{"formula": "As2SSe5Sn3", "sg": "P1, No. 1", "xc": "r2SCAN meta-GGA", "V/N [Å^3/atom]": 28.1}
{"formula": "Sc3AlN4", "sg": "C2/m", "xc": "r2SCAN meta-GGA", "V/N [Å^3/atom]": 10.6}
{"formula": "B1 yttrium nitride", "case": "under biaxial strain of +1% in the (001) plane", "expt.": "unstrained YN (Fm-3m): volume = 14.50 Å³/atom (diffraction)", "xc": "DFT (PBEsol)", "V/N [Å^3/atom]": 14.5}
{"formula": "stannite-type Cu2HgS4Sn", "case": "-1.6% strain applied along the [100] axis", "xc": "MACE-MPA-0 (machine-learned potential)", "V/N [Å^3/atom]": 21.9}
{"formula": "LaPtZn", "sg": "P-6m2", "xc": "PET-OMAD-S (machine-learned potential)", "remark": "doubtful: it relaxed to a cell whose proportions differ from the given one's by over 8%", "V/N [Å^3/atom]": 21.3}
{"formula": "As4Au2Ba3Zn2", "sg": "P-3m1, No. 164", "case": "-1.5% strain applied along the [1-100] axis", "xc": "DFT (PBEsol)", "V/N [Å^3/atom]": 25.2}
{"formula": "ZrMoWO8", "sg": "P3m1", "xc": "HSE06+D3", "remark": "doubtful: two programs disagree under rVV10", "V/N [Å^3/atom]": 16.7}
{"formula": "La2Mg", "sg": "Cmcm, No. 63", "case": "under biaxial strain of +0.5% in the (001) plane", "xc": "r2SCAN meta-GGA", "V/N [Å^3/atom]": 34.2}
{"formula": "AlO4W", "sg": "Cmmm, No. 65", "case": "under biaxial strain of +1.2% in the (010) plane", "expt.": "unstrained AlO4W (C2/m): volume = 9.78 Å³/atom (diffraction)", "xc": "rSCAN", "V/N [Å^3/atom]": 10.0}
{"formula": "TiPd2Cu", "sg": "I4/mmm", "xc": "rev-vdW-DF2", "V/N [Å^3/atom]": 14.1}
{"formula": "Cu2In3La", "sg": "P6/mmm, No. 191", "xc": "DFT-LDA", "V/N [Å^3/atom]": 20.3}
{"formula": "AuV", "sg": "Pmma, No. 51", "xc": "r2SCAN meta-GGA", "V/N [Å^3/atom]": 15.4}
{"formula": "HfZn", "sg": "P4/nmm", "xc": "HSE06 hybrid DFT", "V/N [Å^3/atom]": 18.6}
{"formula": "CdHgS2", "sg": "R3m, No. 160", "xc": "r2SCAN+D3(BJ)-ATM", "V/N [Å^3/atom]": 25.4}
{"formula": "Li3Sb2Y", "sg": "P-3m1, No. 164", "xc": "r2SCAN meta-GGA", "V/N [Å^3/atom]": 21.3}
{"formula": "AsBaRu", "sg": "P4/nmm, No. 129", "xc": "HSEsol", "V/N [Å^3/atom]": 28.0}
{"formula": "copper(I) tetracyanoborate", "sg": "P-43m, No. 215", "xc": "r2SCAN+D4", "V/N [Å^3/atom]": 15.5}
{"formula": "C3MoTa2V", "sg": "R3m, No. 160", "xc": "DFT (PBEsol)", "V/N [Å^3/atom]": 11.2}
{"formula": "Cl4F4K3Rb", "sg": "Amm2, No. 38", "xc": "MS0", "V/N [Å^3/atom]": 23.0}
{"formula": "MgTe2Zn", "sg": "Pmn2_1, No. 31", "xc": "DFT (PBEsol)", "V/N [Å^3/atom]": 30.5}
{"formula": "F6NO2Os", "sg": "Cmmm, No. 65", "case": "pressurized to 6 GPa", "xc": "rVV10", "V/N [Å^3/atom]": 11.3}
{"formula": "CoMn3Ni2", "sg": "P4/mmm, No. 123", "xc": "r2SCAN meta-GGA", "V/N [Å^3/atom]": 12.2}
{"formula": "Ba2Sb2O7", "sg": "Imma", "xc": "r2SCAN+rVV10", "V/N [Å^3/atom]": 14.7}
{"formula": "EuMn2Sb2", "sg": "P-3m1, No. 164", "xc": "PET-OMat-S (machine-learned potential)", "remark": "not the ground state", "V/N [Å^3/atom]": 27.4}
{"formula": "Al2AsGa2N3", "sg": "P3m1, No. 156", "xc": "rMS-RPBEl", "V/N [Å^3/atom]": 13.4}
{"formula": "CdO3V", "sg": "Cmcm, No. 63", "expt.": "CdO3V (Pnma): volume = 13.39 Å³/atom (diffraction)", "xc": "PET-OMat-S (machine-learned potential)", "V/N [Å^3/atom]": 16.9}
{"formula": "Ga", "sg": "R-3m", "expt.": "Ga (Cmcm): volume = 18.68 Å³/atom (257 K, diffraction)", "xc": "r2SCAN meta-GGA", "V/N [Å^3/atom]": 21.7}
{"formula": "Al4NP2Sb", "sg": "P3m1", "xc": "PET-OMat-S (machine-learned potential)", "V/N [Å^3/atom]": 19.9}
{"formula": "InCl2Br", "sg": "Cm", "xc": "PET-OMat-S+D3(BJ) (machine-learned potential)", "V/N [Å^3/atom]": 28.6}
{"formula": "K2Ag2TiS4", "sg": "C222", "xc": "HSE12s+SOC", "V/N [Å^3/atom]": 26.1}
{"formula": "Mg2Te3Zn", "sg": "P-3m1, No. 164", "xc": "r2SCAN meta-GGA", "V/N [Å^3/atom]": 25.4}
{"formula": "InGaNBi", "sg": "Pmn21", "xc": "DFT (PBEsol)", "remark": "doubtful: it relaxed to a cell whose proportions differ from the given one's by over 8%", "V/N [Å^3/atom]": 21.8}